Simulation summary

Compound & Symmetry & Functional & Remark & Result & experiment \\
\hline
InNaSn$_{2}$ & No. 19 & HSE06 & - & calculated E$_{g}$ (direct) 0.83 eV & - \\
Cu2HgSnSe2S2 & C2 & HSE06 & - & calculated E$_{g}$ (direct) 0.53 eV; calculated fundamental gap including spin–orbit effects 0.50 eV & - \\
spinel Co$_{3}$Se$_{4}$ & No. 227 & r2SCAN & - & calculated E$_{g}$ (direct) 0.58 eV & - \\
Ag$_{16}$Ge$_{7}$Hg$_{8}$O$_{32}$Pt & No. 1 & HSE06 & - & calculated E$_{g}$ (direct) 1.22 eV & - \\
orthorhombic S$_{2}$Si & - & HSE06+D3 & - & calculated E$_{g}$ (direct) 4.24 eV; volumetric mass density 2.20 g/cm^3; energy relative to the most stable decomposition products 9 meV per atom & density = 2.02 g/cm³ (orthorhombic) \\
chalcopyrite-type P$_{2}$SnZn & - & HSE06 & - & calculated E$_{g}$ (direct) 1.68 eV & band gap = 1.45 eV (chalcopyrite) \\
chalcopyrite AgGaSe$_{2}$ & - & HSEsol & - & calculated E$_{g}$ (direct) 1.35 eV; volumetric mass density 5.77 g/cm^3; energy relative to the most stable decomposition products -60 meV per atom & band gap = 1.8 eV (powder, optical band gap), density = 5.84 g/cm³ (chalcopyrite, X-ray) \\
CaF$_{6}$Ge & No. 148 & HSE06 & - & calculated E$_{g}$ (direct) 9.01 eV & - \\
Cs12PbHg11Sb12Se36 & Cm & HSE06 & - & calculated E$_{g}$ (direct) 1.93 eV; calculated fundamental gap including spin–orbit effects 1.73 eV; volumetric mass density 5.47 g/cm^3; energy relative to the most stable decomposition products 46 meV per atom & - \\
U2O5 & C2/c & HSE06 & - & calculated E$_{g}$ (direct) 3.14 eV & - \\
F$_{7}$Na$_{3}$Sn & No. 8 & HSE06 & - & calculated E$_{g}$ (direct) 6.95 eV & - \\
Bi2Ti4O11 & C2/c & HSE06 & - & calculated E$_{g}$ (direct) 3.97 eV; calculated fundamental gap including spin–orbit effects 3.65 eV; volumetric mass density 6.26 g/cm^3; energy relative to the most stable decomposition products -3 meV per atom & optical gap = 3.24 eV (monoclinic, powder, UV-Vis diffuse reflectance), density = 6.1 g/cm³ (single crystal, pycnometric) \\
InScSe$_{2}$ & No. 166 & HSE06 & - & calculated E$_{g}$ (direct) 1.52 eV; calculated fundamental gap including spin–orbit effects 0.51 eV & - \\
Al$_{4}$Ba$_{6}$La$_{2}$O$_{15}$ & No. 9 & r2SCAN & - & calculated E$_{g}$ (direct) 4.44 eV & - \\
BaS$_{5}$Sn$_{2}$ & No. 56 & HSE06 & - & calculated E$_{g}$ (direct) 2.58 eV; calculated fundamental gap including spin–orbit effects 2.52 eV & BaS5Sn2 (orthorhombic): band gap = 2.35 eV (single crystal, approximate value) \\
AgAlTe2 & I-42d & HSEsol & - & calculated E$_{g}$ (direct) 2.09 eV; volumetric mass density 5.43 g/cm^3; energy relative to the most stable decomposition products -61 meV per atom & band gap = 2.27 eV (chalcopyrite, direct) \\
ErMoO4Cl & C2/m & HSE06 & 4f levels left out & calculated E$_{g}$ (direct) 4.13 eV & - \\
Hg$_{2}$O$_{4}$Si & No. 70 & r2SCAN+D4 & - & calculated E$_{g}$ (direct) 1.90 eV & - \\
CaCu$_{2}$S$_{2}$ & No. 164 & r2SCANh & - & calculated E$_{g}$ (direct) 2.34 eV; volumetric mass density 4.48 g/cm^3; energy relative to the most stable decomposition products -2 meV per atom & - \\
BiO$_{2}$ & No. 15 & r2SCAN & - & calculated E$_{g}$ (direct) 1.75 eV & optical gap = 2.0 eV (at an unstated temperature) \\
GeSe$_{3}$Tl$_{2}$ & No. 2 & HSE06 & - & calculated E$_{g}$ (direct) 1.98 eV & band gap = 1.7 eV (triclinic) \\
As$_{3}$Ge$_{2}$Mg$_{2}$P & No. 5 & HSE06 & - & calculated E$_{g}$ (direct) 1.77 eV; volumetric mass density 3.89 g/cm^3; energy relative to the most stable decomposition products 13 meV per atom & - \\
BaNb$_{2}$O$_{6}$ & No. 55 & HSE06 & - & calculated E$_{g}$ (direct) 4.63 eV & BaNb2O6 (C2221): band gap = 3.77 eV (powder, diffuse reflectance) \\
Gd$_{2}$HgS$_{4}$ & No. 122 & HSE06 & - & calculated E$_{g}$ (direct) 1.99 eV; calculated fundamental gap including spin–orbit effects 1.98 eV & - \\